formula; symmetry; system; theory; theoretical band-gap energy [eV]; expt.
tetragonal perovskite PbTiO₃; -; -2.4% (001) biaxial strain; hybrid DFT (HSE06); 2.99; -
Sn₃Si₅; R3m; +2.4% (0001) biaxial strain; DFT (LDA); 0.00; -
BaSrZrPbO6; Pmmm; -; RPBE; 1.46; -
GeSi₃O₈; P2/m; -; GW (G0W0 from PBE); 6.55; -
Nb₂Mo₂SSe₇; P3m1; +1.6% strain applied along the [11̄00] axis; PBE+D3(BJ); 0.00; -
Ti₂S₃Se; -; isolated sheet, using the Hf₂S₃Se cell parameters; hybrid DFT (HSE06); 1.37; -
SOD-MgO; -; -; PBE+D4; 2.91; MgO (Fm-3m): band gap = 7.83 eV
AlH3; R-3c; -1.5% biaxial strain in the (10-10) plane; revPBE; 2.27; unstrained AlH3 (R-3c): optical gap = 3.72 eV (powder, UV-vis diffuse reflectance absorption edge)
TiVGe4; F222; -; DFT (r2SCAN); 0.00; -
Ba₂SnZrO₆; P4/mmm; -; DFT (PBEsol); 2.25; BaZr0.5Sn0.5O3 (alloy, Pm-3m): band gap = 4.2 eV (UV-vis diffuse reflectance at room temperature)
ScAlO₃; R32; -; hybrid DFT (HSE06); 6.41; -
HgCdSeTe; Pmm2; -1.5% biaxial strain in the (010) plane; r2SCAN+SOC; 0.00; -
Fe₆SnPb₂Si₃; P3m1; using the Fe₆SnGe₂Si₃ cell parameters; DFT (PBE); 0.00; -
K2SeBr6; Fm-3m; -1% uniaxial strain along [111]; HSE06@PBE; 2.40; -
Co₃Al₅; Pm; +2% (001) biaxial strain; DFT (r2SCAN); 0.00; -
SnO₂; P4₂/nmc; -; DFT (LDA); 0.86; SnO2 (phase not stated): band gap = 3.6 eV (bulk, approximate)